At the r2SCAN+rVV10 level, Co substituting for Si (6-fold site) in BaSi4O9 [P-6c2] (1 in 8) shows a computed largest energy gap near the Fermi level of 2.368 eV and a computed occupied-unoccupied gap of 0.593 eV.
At the PBEsol level, a Se-on-S substitution (site 4 of 4) in monoclinic Cd3S2Te [No. 8] (site fraction 1/12) shows a computed largest energy gap near the Fermi level of 0.542 eV and a computed occupied-unoccupied gap of 0.542 eV.
According to r2SCAN+D3(BJ), P substituting for Se (3-fold site) in Sb2SeTe2 [P-1] (1 in 6) has a computed largest energy gap near the Fermi level of 0.304 eV and a computed occupied-unoccupied gap of 0.000 eV. Measurements on undoped Sb2SeTe2 (R-3m) find a band gap of 0.34 eV (296 K, optical transmission).
According to r2SCAN, MnCr2GeS6 [R3] has a computed largest energy gap near the Fermi level of 0.276 eV and a computed occupied-unoccupied gap of 0.143 eV.
According to DD-RSH-CAM, the neutral O vacancy (site 6 of 8) in monoclinic NbTaAl2O8 [No. 8] (simulation box of 36 atoms) has a computed largest energy gap near the Fermi level of 3.459 eV, a computed occupied-unoccupied gap of 3.357 eV, a total spin magnetic moment of the cell of 2 μ_B and a max. atomic spin moment m_s of 0.556 μ_B.
According to M06-SX, the neutral Ca vacancy in monoclinic CaOBr [No. 12] (simulation box of 24 atoms) has a computed largest energy gap near the Fermi level of 3.521 eV, a computed occupied-unoccupied gap of 0.337 eV, a total spin magnetic moment of the cell of 2 μ_B and a max. atomic spin moment m_s of 0.362 μ_B.
At the PBEsol level, Ru substituting for Fe in LiNbFeSn [F-43m] (1 in 8) shows a computed largest energy gap near the Fermi level of 0.562 eV and a computed occupied-unoccupied gap of 0.562 eV.
At the r2SCAN+rVV10+SOC level, Pb substituting for Zn in stannite Cu2ZnGeS4 [I-42m] (1 in 4) shows a computed largest energy gap near the Fermi level of 0.300 eV and a computed occupied-unoccupied gap of 0.300 eV. Experiment gives undoped Cu2ZnGeS4 (stannite, I-42m) a band gap of 2.25 eV (300 K, direct).
At the HSE06 level, Se substituting for Te (site 4 of 4) in Cd5STe4 [Cm] (1 in 12) shows a computed largest energy gap near the Fermi level of 1.397 eV and a computed occupied-unoccupied gap of 1.397 eV.
According to HSE06, a 2D form of Bi2S2Se has a computed largest energy gap near the Fermi level of 1.673 eV and a computed occupied-unoccupied gap of 1.673 eV.
At the r2SCAN level, the neutral O vacancy (site 3 of 4) in monoclinic Zn6CdO7 [No. 5] (simulation box of 28 atoms) shows a computed largest energy gap near the Fermi level of 1.621 eV and a computed occupied-unoccupied gap of 1.621 eV.
According to HSE06, a Cd-on-Cu substitution in monoclinic GaCrCu2O4 [No. 12] (site fraction 1/8) has a computed largest energy gap near the Fermi level of 1.501 eV, a computed occupied-unoccupied gap of 0.532 eV, a total spin magnetic moment of the cell of 1 μ_B and a max. atomic spin moment m_s of 2.614 μ_B. In the lab, CuGa0.5Cr0.5O2 (alloy, rhombohedral delafossite, R-3m) shows an optical gap of 3.2 eV (film, 10 K, UV-Vis transmittance).